* NaCdPO4 (space group I-4): GW (G₀W₀@r2SCAN) computed band gap 6.01 eV
* monoclinic Ag2CO3, +2.25% shear strain between [001] and [010]: HISS computed band gap 2.89 eV [measured: unstrained Ag2CO3 (monoclinic, P21/m): band gap 2.5 eV]
* ZnAs (space group Pbca), at 4 GPa: BLYP+D3 computed band gap 0.59 eV [measured: ZnAs (Pbca) at ambient pressure: band gap 0.9 eV (diffuse reflectance)]
* La3Ni2Au (space group P4/mmm): hybrid DFT (HSE06) computed band gap 0.00 eV
* KGaSbH (space group R3m): hybrid DFT (HSE06) computed band gap 1.65 eV
* CdSe (space group Pmmn): WC computed band gap 0.75 eV [measured: CdSe (hexagonal, P63mc): band gap 1.7 eV]
* Pd2GeO6 (space group C2/m): hybrid DFT (HSE06) computed band gap 2.84 eV
* AlN: GW (G₀W₀@HSE06) computed band gap 6.33 eV [measured: band gap 6.2 eV (2H, 300 K)]
* Ca2N2H (space group C2/c), on the lattice of Ba2N2H: hybrid DFT (HSE06) computed band gap 0.00 eV
* YAg2Zn2 (space group I4/mmm): hybrid DFT (HSE06) computed band gap 0.00 eV
* BaMg2O3 (space group Immm): hybrid DFT (HSE06) computed band gap 4.66 eV
* Ca5OSe4 (space group I-4m2), on the lattice of Cd5OSe4: optB86b-vdW computed band gap 2.67 eV
* Mg2PdZn (space group Immm): r2SCAN+SOC computed band gap 0.00 eV
* Ti2Pd2GeSi (space group R3m), -1.2% biaxial strain in the (0001) plane: hybrid DFT (HSE06) computed band gap 1.00 eV
* wurtzite BeS (space group P63mc): rVV10 computed band gap 3.72 eV [measured: BeS (F-43m): band gap 5.5 eV]
* IrAg7 (space group Fm-3m), +3% biaxial strain in the (001) plane, other dimensions held: r2SCAN+SOC computed band gap 0.00 eV